{"compound": "FrCdI2Cl", "space_group": "P4/mmm", "method": "optPBE-vdW", "E_f [eV/atom]": -1.4}
{"compound": "Au2Al3", "space_group": "P-3m1", "method": "DFT (LDA)", "mean atomic volume [A^3/atom]": 17}
{"compound": "Zr6AuGa", "space_group": "Pm-3", "method": "TM", "E_f [eV/atom]": -0.4}
{"compound": "LiHg2BSe4", "space_group": "I-4", "system": "-1.5% equibiaxial strain in (001)", "method": "PBE0", "mean atomic volume [A^3/atom]": 23}
{"compound": "Ti3Ge4Si2", "space_group": "C222", "method": "PET-MAD-S 1.6 (machine-learned potential)", "remark": "without LO-TO splitting", "ω_max(Γ) [cm^-1]": 337}
{"compound": "Rb4BeP2", "space_group": "R-3m", "method": "DFT-PBEsol", "E_f [eV/atom]": -0.3}
{"compound": "Sc4AsP2Te", "space_group": "Cmmm", "method": "DFT-HSE06", "lowest zone-centre optic mode frequency (negative when imaginary) [cm^-1]": 106.2}
{"compound": "TiNi5", "space_group": "Cmmm", "system": "uniaxial strain ∥ [001]: -3%", "method": "MEAM (force field)", "lowest zone-centre optic mode frequency (negative when imaginary) [cm^-1]": 124.8}
{"compound": "AgInSTe", "space_group": "I212121", "method": "PET-MAD-S 1.6 (machine-learned potential)", "E_f [eV/atom]": -0.5}
{"compound": "Mg4Zn2S4TeSe", "space_group": "Cm", "system": "+1.5% shear, axes [001] and [010]", "method": "DFT-r2SCAN", "lowest zone-centre optic mode frequency (negative when imaginary) [cm^-1]": 63.21}
{"compound": "MoRuIrO6", "space_group": "P3m1", "method": "mBEEF", "density of states N(E) averaged over approximately EF ± 0.2 eV [states/eV per atom]": 0.248, "spin polarization near the Fermi level [%]": 7.03, "maximum site-projected spin moment [μ_B]": 1.790}
{"compound": "TiWS2Te2", "space_group": "P-6m2", "system": "uniaxial strain ∥ [11-20]: -2%", "method": "DFT-HSE06", "maximum site-projected spin moment [μ_B]": 0.094}
{"compound": "ScC3O6H3", "space_group": "R3m", "system": "lattice fixed to that of YC3O6H3", "method": "DD-RSH-CAM", "calculated minimum direct energy gap [eV]": 7.564}
{"compound": "K2NaH2F", "space_group": "Cm", "system": "+1.2% equibiaxial strain in (001)", "method": "r2SCAN+D3(BJ)", "calculated bandgap [eV]": 3.7}
{"compound": "Ti6LiAs2", "space_group": "P-62m", "method": "DFT-HSE06", "incompressibility [GPa]": 135}
{"compound": "Ge3Sn", "space_group": "P3m1", "method": "GFN1-xTB (tight binding)", "mean atomic volume [A^3/atom]": 26}
{"compound": "Ga4InN5", "space_group": "Immm", "method": "SevenNet-0 (machine-learned potential)", "ω_max(Γ) of the simulation cell [cm^-1]": 559.2}
{"compound": "RbLi2InBrCl5", "space_group": "P1", "method": "DD-r2SCANH", "calculated bandgap [eV]": 7.0}
{"compound": "silver aluminum disulfide (AgAlS2)", "space_group": "R-3m", "method": "DFT-HSE06", "calculated bandgap [eV]": 2.7, "experiment": "AgAlS2 (I-42d): band gap = 3.13 eV (single crystal, room-temperature gap)"}
{"compound": "W2Al2S5O3", "space_group": "P1", "method": "DFT-PBEsol", "average distance between S and its 3 nearest neighbours [Å]": 2.381}
{"compound": "Pd5ZnAs", "space_group": "P4/mmm", "method": "DFT (LDA)", "calculated bandgap [eV]": 0.0}
{"compound": "TiPtCoAl", "space_group": "F-43m", "method": "PET-OMat-S (machine-learned potential)", "remark": "not the ground state", "lowest zone-centre optic mode frequency (negative when imaginary) [cm^-1]": 140.6}
{"compound": "NiCoGe4", "space_group": "Cmmm", "method": "SevenNet-l3i5 (machine-learned potential)", "remark": "doubtful: it relaxed to a cell whose proportions differ from the given one's by over 8%", "ω_max(Γ) of the simulation cell [cm^-1]": 330.1}
{"compound": "Be3CdSe2Te2", "space_group": "Fmm2", "method": "DFT-PBEsol", "E_f [eV/atom]": -0.5}